Crystal, Symmetry, Method, E_form [eV atom⁻¹], lab value
Pa2O4Se, R-3m, r2SCAN meta-GGA, -3.41, -
Zr5Ta2B13, P-6m2, DFT (PBE), -0.90, -
β-strontium disilicide, I4_1/amd, r2SCAN meta-GGA, -0.41, "formation enthalpy -0.4177 eV/atom (298 K, Knudsen effusion mass spectrometry and weight loss)"
Lu2AgCuSe4, P2/m, r2SCAN+rVV10, -1.34, -
RbPtCrF6, F-43m, r2SCAN+U, -2.33, -
Lu5YCr2O12, P1, DFT (PBEsol), -3.21, -
MoAs2 (molybdenum diarsenide), C2/m, r2SCAN meta-GGA, -0.27, -
CsHg2AuI6, P1, r2SCAN+rVV10, -0.56, -
hexagonal barium titanium sulfide, P6_3/mmc, r2SCAN meta-GGA, -1.94, -
NaY(CO3)2 (sodium yttrium carbonate), P6_3/m, r2SCAN meta-GGA, -2.26, -
BaTaO2N (barium tantalum oxynitride), Pmc2_1, DFT (PBE), -2.37, -
SiTeS, P2_1/c, r2SCAN+D4, -0.40, -
NbO2Br (niobium dioxide bromide), Pnma, r2SCAN+rVV10, -2.37, -
PbGeTe2, R3m, r2SCAN meta-GGA, -0.23, -
NaTl2CrCl6, P-3m1, r2SCAN+U, -1.48, -
BiMgS2Cl, Pnma, r2SCAN+rVV10, -1.25, -